{"formula": "Pb5Sn3Se8", "sg": "R-3m", "xc": "sX-LDA", "remark": "doubtful: the gap is so narrow that the bands may be crossed or inverted", "calculated E_g^dir [eV]": 0.065}
{"formula": "Zr-Ru-Ni-Ga compound Zr3Ru2NiGa3", "sg": "P-62m", "xc": "HISS", "calculated E_g [eV]": 0.0}
{"formula": "lead fluoride (PbF3)", "sg": "Fm-3m", "xc": "HSE06", "length of lattice vector a [Å]": 9.016, "density [g/cm³]": 4.788, "mean nearest-neighbor separation [Å]": 2.114, "average distance from F to the nearest atom [Å]": 2.068}
{"formula": "Mn-Fe-Ga compound MnFeGa2", "sg": "Fm-3m", "case": "lattice fixed to that of MnFeAl2", "xc": "r2SCAN", "magnetic moment per atom [Bohr magnetons per atom]": 1.3}
{"formula": "ZnGa2SiAs4", "sg": "I-42m", "case": "+2% biaxial strain in the (100) plane", "xc": "PET-OMAD-S (machine-learned potential)", "cell volume per atom [Å3/atom]": 23}
{"formula": "W-Pt-Al compound WPtAl2", "sg": "P4/mmm", "xc": "PBEsol", "remark": "without LO-TO splitting", "top zone-centre optical mode [cm^-1]": 378}
{"formula": "calcium tin fluoride (Ca3SnF2)", "sg": "Cmcm", "case": "biaxially strained by +1.6% in the (001) plane", "xc": "PBEsol", "remark": "doubtful", "low-frequency dielectric constant": 25}
{"formula": "MgB2GeO6", "sg": "R-3", "case": "+1.5% biaxial strain in the (11-20) plane", "xc": "r2SCAN", "calculated E_g^dir [eV]": 5.286}
{"formula": "fcc elemental ruthenium", "xc": "PET-OMAD-S (machine-learned potential)", "G_H [GPa]": 204.7, "VRH-averaged elastic modulus E [GPa]": 508.0, "energy relative to hcp [meV atom⁻¹]": 117.8, "Poisson's ratio (Voigt–Reuss–Hill average)": 0.241, "polycrystalline longitudinal sound velocity [km s⁻¹]": 6.913, "v_t (polycrystal) [km s⁻¹]": 4.038, "experiment": "Ru (P63/mmc): Poisson's ratio = 0.245 (single crystal, Hill average of measured single-crystal constants), longitudinal speed of sound = 6.78 km/s (single crystal, 295 K), transverse speed of sound = 3.93 km/s (single crystal, 295 K); Ru (hcp, P63/mmc): shear modulus = 173 GPa (298 K, annealed), Young's modulus = 414 GPa (293 K, static)"}
{"formula": "yttrium indium copper oxide (Y2InCu3O6)", "sg": "C2/m", "case": "under an applied pressure of 12 GPa", "xc": "r2SCAN", "length of lattice vector a [Å]": 5.784, "b-axis length [Å]": 10.01, "c-axis length [Å]": 5.982, "density [g/cm³]": 5.875, "mean nearest-neighbor separation [Å]": 1.884, "minimum distance from O to its nearest neighbors [Å]": 1.780}
{"formula": "strontium cadmium oxide (Sr2CdO3)", "sg": "P-3m1", "xc": "WC", "calculated E_g^dir [eV]": 2.306}
{"formula": "Co-Ni-Cu-Al compound CoNiCuAl3", "sg": "Amm2", "xc": "MACE-MPA-0 (machine-learned potential)", "softest optical mode frequency at q = 0 (negative if unstable) [cm^-1]": 107.0}